KTl(CN)4 (I41/a): calculated and measured properties

### Volume
| source | value | notes |
|---|---|---|
| r²SCAN+rVV10 | 19.66 Å³/atom | calculated |
| r²SCAN | 20.68 Å³/atom | calculated |
| expt. | 21.34 Å³/atom | 295 K, diffraction |